{"formula": "Co7Pt3", "sg": "C2/m", "xc": "r²SCAN, from the optical spectrum", "Drude plasma frequency [eV]": 5.71}
{"formula": "Y3Co2B2N3", "sg": "I4/mmm", "xc": "r²SCAN, from the optical spectrum", "Drude plasma frequency [eV]": 2.47}
{"formula": "V6GeC3", "sg": "P21/m", "xc": "r²SCAN, from the optical spectrum", "Drude plasma frequency [eV]": 2.75}
{"formula": "SrIrIn4", "sg": "Pmma", "xc": "r²SCAN, from the optical spectrum", "Drude plasma frequency [eV]": 3.43}
{"formula": "HfTi5C4", "sg": "Cm", "xc": "r²SCAN, from the optical spectrum", "Drude plasma frequency [eV]": 3.38}
{"formula": "Sc4CSb2", "sg": "I4/mmm", "xc": "r²SCAN, from the optical spectrum", "Drude plasma frequency [eV]": 2.66}
{"formula": "Ta2CrB2", "sg": "P4/mbm", "xc": "r²SCAN, from the optical spectrum", "Drude plasma frequency [eV]": 2.52}
{"formula": "bismuth-II", "xc": "r²SCAN, from the optical spectrum", "Drude plasma frequency [eV]": 9.02}
{"formula": "BaAgIn2Sn", "sg": "I4mm", "xc": "r²SCAN, from the optical spectrum", "Drude plasma frequency [eV]": 3.69}
{"formula": "hafnium nitride (HfN)", "sg": "P63/mmc", "experimental value": "HfN (Fm-3m): plasma energy = 7.3 eV (film, 295 K, Drude-Lorentz fit to published optical spectra)", "xc": "r²SCAN, from the optical spectrum", "Drude plasma frequency [eV]": 2.55}
{"formula": "Ruddlesden-Popper Sr2FeO4", "xc": "r²SCAN, from the optical spectrum", "Drude plasma frequency [eV]": 2.81}
{"formula": "ditungsten boride (W2B)", "sg": "I4/mcm", "xc": "r²SCAN, from the optical spectrum", "Drude plasma frequency [eV]": 6.12}